Computed values

DFT (r2SCAN) run on Y2ScNiCu2Al3 (space group Amm2) finished: formation energy from the elements = -0.52 eV atom⁻¹
DFT (r2SCAN) run on Zr2RhZn3 (space group R-3m) finished: formation energy from the elements = -0.46 eV atom⁻¹
DFT (r2SCAN) run on Hf5VRu4 (space group P4/mmm) finished: formation energy from the elements = -0.71 eV atom⁻¹
DFT (r2SCAN) run on soddyite (U2SiO8·2H2O) finished: formation energy from the elements = -2.42 eV atom⁻¹; vs observed: formation enthalpy = -4045 kJ/mol for U2SiH4O10 (at 298 K, by oxide melt solution calorimetry)
r2SCAN+rVV10 run on Tl3VSe2S2 (space group Fmm2) finished: formation energy from the elements = -0.68 eV atom⁻¹
DFT (r2SCAN) run on SrLaAu2 (space group Fm-3m) finished: formation energy from the elements = -0.81 eV atom⁻¹
DFT (r2SCAN) run on Cu8P (space group I4/mmm) finished: formation energy from the elements = 0.01 eV atom⁻¹
DFT (r2SCAN) run on In14GaSn (space group P4/mmm) finished: formation energy from the elements = 0.03 eV atom⁻¹
DFT (r2SCAN) run on TiVCu4In2 (space group P4/mmm) finished: formation energy from the elements = -0.05 eV atom⁻¹
r2SCAN+rVV10 run on Mg5Bi2 (space group C2/c) finished: formation energy from the elements = -0.08 eV atom⁻¹
DFT (r2SCAN) run on NbCo4Ir (space group F-43m) finished: formation energy from the elements = -0.18 eV atom⁻¹
DFT (r2SCAN) run on YTiPt6 (space group P4/mmm) finished: formation energy from the elements = -1.00 eV atom⁻¹
DFT (r2SCAN) run on ordered LaPt2Sb0.5As1.5 (space group P-4m2) finished: formation energy from the elements = -0.97 eV atom⁻¹
DFT (r2SCAN) run on Hf5Ru4Ir (space group P4/mmm) finished: formation energy from the elements = -0.88 eV atom⁻¹
r2SCAN+rVV10 run on CsK2GaBr4 (space group Cmcm) finished: formation energy from the elements = -1.56 eV atom⁻¹
DFT (r2SCAN) run on La2Pt3AgAl4 (space group P-4m2) finished: formation energy from the elements = -1.01 eV atom⁻¹
r2SCAN+rVV10 run on CsRbSiSe2S (space group C2/m) finished: formation energy from the elements = -1.23 eV atom⁻¹
DFT (r2SCAN) run on LiGa (space group Fd-3m) finished: formation energy from the elements = -0.36 eV atom⁻¹; vs observed: formation enthalpy = -69 kJ/mol, or -0.36 eV per atom (by direct reaction calorimetry)
DFT (r2SCAN) run on Pd8AuZn2 (space group C2/m) finished: formation energy from the elements = -0.28 eV atom⁻¹
r2SCAN+rVV10 run on Y4Bi2AsSe (space group P2/m) finished: formation energy from the elements = -1.53 eV atom⁻¹
r2SCAN+rVV10 run on Ba2Bi3Sb2 (space group C2/m) finished: formation energy from the elements = -0.64 eV atom⁻¹
r2SCAN+U+rVV10 run on LiIn2CrBr6 (space group P21/c) finished: formation energy from the elements = -1.01 eV atom⁻¹
DFT (r2SCAN) run on Yb2TcH6 (space group Fm-3m) finished: formation energy from the elements = -0.65 eV atom⁻¹
DFT (r2SCAN) run on MgZn4Sn (space group F-43m) finished: formation energy from the elements = 0.04 eV atom⁻¹